Simulation summary

| crystal | space group | case | experiment | method | calculated Eg (LDA) [eV] |
|---|---|---|---|---|---|
| TiSn2O4 (titanium tin oxide) | #135 | compare: mixture | optical gap = 1.5 eV (roughly, the onset of the photovoltage, at an unstated temperature, by surface photovoltage spectroscopy, on a powder) | LDA | 0.97 |